Calculated properties

tetragonal CaAgZnSi<sub>2</sub> (space group No. 119), nickel substitutional on silver, 1 in 5 / DFT-HSE06 / substitution energy -0.89 eV
rhombohedral BaIr<sub>2</sub>PdGa<sub>4</sub> (space group No. 166), neutral vacant gallium site (10-fold site), 32-atom cell, from the pure elements / PET-OMAD-S (machine-learned potential) / formation energy E<sub>f</sub> 1.25 eV
tetragonal IrCo<sub>5</sub>Ni (space group No. 107), indium substitutional on iridium, 1 in 5 / r2SCAN+rVV10 (remark: doubtful) / total spin moment m<sub>s</sub> of the cell 52.57 Bohr magnetons
orthorhombic Ca<sub>5</sub>InSi<sub>2</sub> (space group No. 69), neutral nitrogen interstitial, 32-atom cell, from the pure elements / r2SCAN+SOC (remark: doubtful: it includes the strain energy of another functional's geometry) / formation energy E<sub>f</sub> -1.29 eV
orthorhombic FePtCu (space group No. 44) / DFT-PBEsol (remark: without LO-TO splitting) / maximum zone-center phonon frequency (no LO-TO splitting) 241 cm⁻¹
trigonal Hf<sub>3</sub>ZrSe<sub>3</sub>Te<sub>5</sub> (space group No. 156), neutral hafnium self-interstitial, 48-atom cell / rev-vdW-DF2 / density of states within about 0.4 eV of the Fermi energy 0.322 states/eV per atom
Zr4O4Te3S (space group I4mm) / MACE-MPA-0+D3(BJ) (machine-learned potential) (remark: doubtful: it relaxed to a cell whose proportions differ from the given one's by over 8%) / VRH shear modulus G 50.20 GPa / modulus of elasticity (Hill average) 126.6 GPa / maximum zone-centre phonon frequency ω<sub>max</sub> of the modelled cell 613.5 cm⁻¹ / ΔE<sub>mix</sub> vs. P4/nmm ZrOTe and P4/nmm ZrOS 37.46 meV per atom / Poisson's ratio (Voigt–Reuss–Hill average) 0.261
orthorhombic Ca<sub>2</sub>Cu<sub>2</sub>Ga(100) (space group No. 71), 4.2 Å film / DFT-r2SCAN / average nearest-neighbour interatomic distance 2.609 Å / height difference between the highest and lowest nuclei in the film 2.493 Å / smallest interatomic separation 2.354 Å
SnHgSe2 (space group R3m), sheet, 3 layers / r2SCAN+D3(BJ) / average nearest-neighbour interatomic distance 2.675 Å / thickness between the outermost atoms 20.96 Å / average layer spacing d<sub>avg</sub> 7.946 Å
LiSrP (space group P63/mmc), neutral P vacancy, 24-atom cell / mBJ (remark: doubtful: the moment doesn't fit the electron count, so bands are partly filled on this k-mesh) / calculated largest spacing between adjacent energy levels near the Fermi level 1.057 eV / calculated electronic gap between occupied and empty levels 0.000 eV
cubic ZrIr<sub>2</sub>Zn(110) (space group No. 225), 8.9 Å film / DFT-r2SCAN / surface formation energy 2.07 J/m²
tetragonal Rb<sub>2</sub>AgAuH<sub>6</sub> (space group No. 139) / DFT-r2SCAN / ΔE<sub>f</sub> -0.17 eV/atom
tetragonal YC<sub>2</sub> (space group No. 139), lutetium substitutional on yttrium, 1 in 8 / DFT-r2SCAN / density of states within about 0.4 eV of the Fermi energy 0.247 states/eV per atom
monoclinic LaTaO<sub>4</sub>, lead substitutional on tantalum, 25% Pb / PBEsol+SOC / total spin moment m<sub>s</sub> of the cell 0.993 Bohr magnetons / maximum spin magnetic moment on a single atom 0.343 Bohr magnetons / maximum absolute m<sub>orb</sub> over all atomic sites 0.002 Bohr magnetons
double perovskite Ba<sub>2</sub>DySbO<sub>6</sub> / DFT-PBEsol / average volume per atom 14.9 A^3/atom; vs measured: volume 14.98 Å³/atom (diffraction)
TiCu7Al5 (space group C2), neutral Cu vacancy (site 3 of 3), 26-atom cell / DFT-r2SCAN / avg. 1NN radial relaxation around the defect (+ outward, − inward) -0.053 Å / maximum host-atom displacement 0.095 Å
monoclinic NaTaOCl<sub>4</sub> (space group No. 12), two-dimensional (2D) nanosheet, 1 layer / r2SCAN+D3(BJ) / hole effective mass (harmonic mean over directions) 2.180 m_0
rhombohedral LiFePb<sub>2</sub>O<sub>6</sub> (space group No. 146) / MS-B86bl (remark: doubtful: the cell isn't fully relaxed) / magnetic moment per atom 0.12 Bohr magnetons per atom
hexagonal Pd<sub>2</sub>InGa (space group No. 194) / r2SCAN+SOC / density of states within about 0.2 eV of the Fermi energy 0.263 states/eV per atom
Ag3SbF12 (space group P-1), O substituting for F (site 2 of 6), 1 in 24 / r2SCAN+rVV10 / substitution energy 2.42 eV
orthorhombic Ag<sub>14</sub>SnGe (space group No. 38) / DFT (LDA) / density of states within about 0.4 eV of the Fermi energy 0.292 states/eV per atom
monoclinic Hf<sub>2</sub>TiSnTe<sub>5</sub>S<sub>3</sub> (space group No. 6) / vdW-DF-cx (remark: doubtful: it includes the strain energy of another functional's geometry) / ΔE<sub>mix</sub> vs. P2/m Hf<sub>2</sub>TiSnS<sub>8</sub> and P2/m Hf<sub>2</sub>TiSnTe<sub>8</sub> 32.44 meV per atom
Ti7VC2N6 (space group P1), neutral Ti vacancy (site 7 of 7), 32-atom cell, from the pure elements / DFT-HSE06 (remark: doubtful: it includes the strain energy of another functional's geometry) / formation energy E<sub>f</sub> 5.24 eV
Au4InBiSb2 (space group I4/mmm), Ag substituting for Bi, 1 in 4 / DFT-HSE06 (remark: doubtful) / substitution energy 0.55 eV
monoclinic V<sub>2</sub>Sn<sub>3</sub>S<sub>10</sub> (space group No. 12) / rVV10 / ΔE<sub>f</sub> -0.64 eV/atom
monoclinic AlSCl (space group No. 11), neutral sulfur antisite on the chlorine site, 48-atom cell / r2SCAN+D3(BJ) / avg. 1NN radial relaxation around the defect (+ outward, − inward) 0.013 Å / maximum host-atom displacement 0.165 Å
Ga2ScAlO6 (space group R3) / DFT-r2SCAN / average volume per atom 9.9 A^3/atom
monoclinic BaMg<sub>2</sub>MnSe<sub>4</sub> (space group No. 11), neutral vacant barium site, 32-atom cell, from the pure elements / DFT-HSE06 (remark: doubtful: it includes the strain energy of another functional's geometry) / formation energy E<sub>f</sub> 6.52 eV
TiVCoAl, (110) surface slab, about 8 Å thick, with Zn for the outermost Al / DFT-r2SCAN (remark: doubtful) / WF 4.37 eV
trigonal SnBr<sub>2</sub> (space group No. 164), two-dimensional (2D) nanosheet, 4 layers / MS-PBEl / CBM depth below vacuum 4.03 eV
tetragonal Cd<sub>4</sub>SnS<sub>5</sub> (space group No. 139) / rev-vdW-DF2 / density of states within about 0.2 eV of the Fermi energy 0.104 states/eV per atom
orthorhombic Ga<sub>3</sub>AlP<sub>2</sub>As<sub>2</sub> (space group No. 35), neutral aluminum antisite on the arsenic site, 32-atom cell / DFT-r2SCAN / avg. 1NN radial relaxation around the defect (+ outward, − inward) 0.048 Å / maximum host-atom displacement 0.132 Å